ScAl2Ga2N5 (scandium aluminum gallium nitride) [I-4m2], (001) plane strained biaxially by +1%, remaining dimensions unchanged by HSE06 -> theoretical band gap 3.7 eV
IrSn4 [Ccce] by HSE06 -> theoretical band gap 0.0 eV; vs experiment: IrSn4 (I41/acd): band gap 0 eV (a metal, no gap)
Fe7AlN2 (iron aluminum nitride) [P4/mmm], in the Fe7InN2 lattice by HSE06 -> theoretical band gap 0.0 eV
HgGaAlSe3Te [P1] by PBEsol -> theoretical band gap 1.1 eV
cubic CaTiO3 by HSEsol -> theoretical band gap 3.3 eV; vs experiment: CaTiO3 (Pnma): band gap 3.24 eV (powder, diffuse reflectance)
Al3GaGe4Se4 [R-3m] by HSE06+D3 -> theoretical band gap 1.3 eV
RbAgSiCl6 [P312], at 2 GPa by PBEsol -> theoretical band gap 2.6 eV
intermetallic Ag2Ni [P-3m1] by WC -> theoretical band gap 0.0 eV
intermetallic Ag4CuAl3 [P2/m] by SG4 -> theoretical band gap 0.0 eV
NaTaF6 (sodium tantalum fluoride) [R-3m] by r2SCAN+rVV10 -> theoretical band gap 6.9 eV
ilmenite-type CaSnO3, shear strain of +1.5% between the [1-100] and [11-20] directions by HSE06 -> theoretical band gap 4.7 eV; vs experiment: unstrained CaSnO3 (R-3): band gap 4.4 eV (powder, optical absorption)
intermetallic SrAl6 [P4/mmm] by HSE06 -> theoretical band gap 0.0 eV
intermetallic Ni2Cu4Al9 [P-3m1], at 10 GPa by HSE06 -> theoretical band gap 0.0 eV
intermetallic MnNi5Ga4 [P4/mmm], at 10 GPa by WC -> theoretical band gap 0.0 eV
CI4 [Fdd2] by DD-PBE0 -> theoretical band gap 2.2 eV
BeHg2Te2Se [Cm] by mBEEF (remark: doubtful: so small a gap may close between the k-points) -> theoretical band gap 0.0 eV